Simulation summary

O'3-NaNiO2 was studied in optB86b-vdW, where its formation energy equals -1.3 eV/atom.

TlBiS2 (space group R-3m, #166) (at the r2SCAN+rVV10 geometry) was studied in DFT-HSE06, where its calculated band gap equals 0.8 eV. As measured, it has a band gap of 0.4 eV.

DyAs (space group Fm-3m) was studied in r2SCAN+D3, where its volume equals 24 Å³/atom. In experiments on it, the volume is 24.14 Å³/atom (diffraction).

Ni2In-type MnPtGa was studied in optB88-vdW (remark: in its own antiferromagnetic order), where its net magnetic moment equals 0.0 μB/atom. In the lab, it shows a net moment of 1.1 μB/atom (saturated by a field of about 0.5 T along c, from 2 to 50 K, by magnetometry, on a single crystal).

Within DFT-PBE, monoclinic Ga2O3 is found to have a volume of 11 Å³/atom. In the lab, it shows a volume of 10.44 Å³/atom (273 K, diffraction).

Within OFR2, BiCu3S3 (space group P2_12_12_1, #19) is found to have a lattice constant a of 6.599 Å, a lattice constant b of 7.446 Å and a lattice constant c of 10.528 Å. When BiCu3S3 (P212121) is measured, a = 6.716, b = 7.723, c = 10.395 Å (diffraction, on the paper's own axes).

Heusler Ru2MnGa (space group Fm-3m) was studied in HSE06+D3, where its lattice constant a equals 5.908 Å. When it is measured, a = 5.992 Å (L21, 298 K).

Within HSEsol, bromargyrite (AgBr) is found to have an electronic permittivity of 5.15. In experiments on it, the electronic permittivity is 4.62 (NaCl type).